DFT results

| compound | space group | system | observed | functional | remark | result |
|---|---|---|---|---|---|---|
| Mg4CdCuO6 | P2/m | neutral O vacancy (site 3 of 4), 24-atom cell, from the pure elements | - | DFT-LDA | - | E_form 5.8 eV |
| tetragonal Cd1 Mg2 O4 Zn1 | P4mm | - | - | DFT (PBEsol) | - | C13 119.5 GPa; C33 202.5 GPa; C44 76.43 GPa |
| Si7C | P-43m | - | - | GFN1-xTB (tight binding) | - | D(E) averaged from about 0.4 eV below to about 0.4 eV above EF 0.214 states/eV per atom; alloy formation energy referenced to the Fd3̄m phases of carbon and silicon 172.6 meV atom⁻¹ |
| 2H-aluminum monophosphide(112̄0) surface | - | 5.8 Å slab | - | r2SCAN+D3(BJ) | - | ionization potential 6.0 eV |
| beta-RuP4 | P-1 | (001) surface, 4.7 Å film | - | DFT (PBE) | - | electron work function 4.8 eV |
| SiGe | C2/c | neutral Ge-on-Si antisite, 32-atom cell, Ge-rich | - | DFT (PBEsol) | - | E_form 0.3 eV |
| rhombohedral In2 Mg1 O6 Zn2 | R3m | - | - | SevenNet-l3i5 (machine-learned potential) | - | C44 43.73 GPa; Hill-averaged Poisson ratio 0.345 |
| rhombohedral Ir1 Pd1(101̄1) surface | R3̄m | 7.1 Å slab | - | RPBE | - | electron work function 4.7 eV |
| rock-salt rubidium chloride(001) surface | - | 19.6 Å slab | bulk RbCl (Fm-3m): band gap 8.3 eV | DFT-LDA | - | calculated smallest valence-to-conduction band gap at the same k-point 4.517 eV |
| HfTa4C5 | C2/m | (100) surface, 13.7 Å film | - | DFT (PBEsol) | - | E_surf 3.9 J m-2 |
| trigonal Ge2 P2 Te1 | P3̄m1 | - | - | r2SCAN+D3(BJ) | - | D(E) averaged from about 0.2 eV below to about 0.2 eV above EF 0.410 states/eV per atom |
| monoclinic Mo1 S4 W1 | Cm | two-dimensional structure, 1-layer-thick film | - | DFT-LDA | - | ionization potential 6.0 eV |
| orthorhombic Ga1 In2 P1 Sb2(010) surface | Imm2 | 13.3 Å slab | - | PBE+D3(BJ) | - | electron work function 4.3 eV |
| TiSSe | P3m1 | sheet, 3 layers | - | PBE+D3(BJ) | doubtful | electron work function 5.4 eV |
| TaNiAl2 | I-4m2 | (100) surface, 3.7 Å film | - | WC | - | electron work function 4.1 eV |
| hexagonal Si1 Sn1(101̄0) surface | P6₃mc | film thickness: 3.7 Å, termination: H | - | r2SCAN meta-GGA | - | calculated smallest valence-to-conduction band gap at the same k-point 1.696 eV |
| trigonal Hg1 Pt2 Se3 | P3̄m1 | - | - | DFT (PBE) | - | D(E) averaged from about 0.4 eV below to about 0.4 eV above EF 0.184 states/eV per atom |
| orthorhombic Al3 In1 N4 | Cmmm | - | - | SevenNet-l3i5 (machine-learned potential) | - | cell volume per atom 10 Å^3/atom |
| tetragonal F4 Nb1 S2 Ta1 | P4/mmm | neutral niobium antisite on the tantalum site (Nb_{Ta}), 32-atom supercell | - | DFT-LDA | - | D(E) averaged from about 0.4 eV below to about 0.4 eV above EF 0.445 states/eV per atom |
| Al1 Zr3 | - | (0001)-cut slab, thickness of about 10 Å, with substitution of the outermost Zr by Nb | - | DFT (PBEsol) | - | electron work function 4.4 eV |
| tetragonal C1 Ge1 Si2 | P4̄m2 | - | - | SevenNet-l3i5 (machine-learned potential) | doubtful: the cell and its end members may not have kept one structure | energy relative to the composition-weighted average of SiGe and SiC in their F4̄3m forms 250.8 meV atom⁻¹ |
| orthorhombic germanium(II) sulfide | Pnma | - | hole mass 2.44 m_e (orthorhombic layered, along c, 77 K, ARPES) | DFT-LDA | doubtful | hole effective mass mh* harmonically averaged over directions 0.474 m_e |
| orthorhombic palladium monosilicide(010) surface | - | 5.2 Å slab | - | DFT (PBE) | - | E_surf 1.2 J m-2 |
| rhombohedral Mn1 Ni1 S2(101̄0) surface | R3̄m | 5.8 Å slab | - | DFT-LDA | doubtful | average nearest-neighbor distance 2.142 Å; vertical distance between the film's topmost and bottommost nuclei 6.141 Å; shortest interatomic distance 2.086 Å |
| trigonal S1 Te2 Zn3 | P3m1 | neutral tellurium vacancy (V_{Te}) (site 3 of 4), 36-atom supercell | - | DFT (PBEsol) | - | mean outward relaxation of the nearest neighbours around the defect -0.404 Å; largest displacement of a host atom 0.688 Å |
| In2AlNSb2 | P3m1 | (11-20) surface, 4.1 Å film | - | optB88-vdW | - | ionization potential 5.1 eV |
| 1T-chromium ditelluride | - | - | - | vdW-DF-C09 | - | calculated energy gap 0.0 eV |
| monoclinic As2 Cl2 V1 Zr1 | Pm | two-dimensional structure, 2 monolayers | - | DFT-LDA | - | D(E) averaged from about 0.2 eV below to about 0.2 eV above EF 0.667 states/eV per atom; spin polarization near EF 39.87 %; max. atomic spin moment ms 0.708 Bohr magnetons |
| rhombohedral Co6 Fe1 Mn1 Si8 | R3 | - | - | DFT-LDA | - | total magnetic moment per atom 0.1 μ_B/atom |
| Sc2GaAlO6 | R3 | neutral Al vacancy, 40-atom cell, from the pure elements | - | DFT (PBE) | doubtful: it includes the strain energy of another functional's geometry | E_form 12.3 eV |
| trigonal Ga4 S1 Se2 Te1 | P3m1 | - | - | DFT-LDA | - | calculated widest gap in the density of states around EF 0.209 eV; calculated highest occupied to lowest unoccupied eigenvalue gap 0.209 eV |
| rhombohedral metallic silver | R3̄m | - | - | SCC-DFTB (tight binding) | - | D(E) averaged from about 0.2 eV below to about 0.2 eV above EF 0.344 states/eV per atom; Fermi velocity averaged over the Fermi surface 11.24 10⁵ m/s |